First-principles data

strontium dioxide (I4/mmm, #139); DFT (r2SCAN); average volume per atom: 13.9 Å^3/atom [measured: volume = 13.76 Å³/atom (diffraction)]
phenakite (beryllium orthosilicate); r2SCAN+rVV10; average volume per atom: 8.8 Å^3/atom [measured: volume = 8.82 Å³/atom (diffraction)]
Cs3NaPb4 (Cmcm); DFT (r2SCAN); average volume per atom: 45.1 Å^3/atom [measured: volume = 43.46 Å³/atom (diffraction)]
rubidium iron diphosphate (P2_1/c, #14); r2SCAN+U; average volume per atom: 13.7 Å^3/atom [measured: volume = 13.55 Å³/atom (293 K, diffraction)]
vanadium dihydride (I4/mmm, #139); DFT (r2SCAN); average volume per atom: 6.6 Å^3/atom [measured: VH2 (Fm-3m): volume = 6.49 Å³/atom (diffraction)]
C15 LaRu2 (Fd-3m), no spin; DFT (r2SCAN); average volume per atom: 18.9 Å^3/atom [measured: LaRu2 (Fd-3m): volume = 19.49 Å³/atom (diffraction)]
Sb8S3 (R-3m, #166); r2SCAN+rVV10; average volume per atom: 27.8 Å^3/atom
diyttrium triselenide (Fddd, #70); r2SCAN+rVV10; average volume per atom: 28.6 Å^3/atom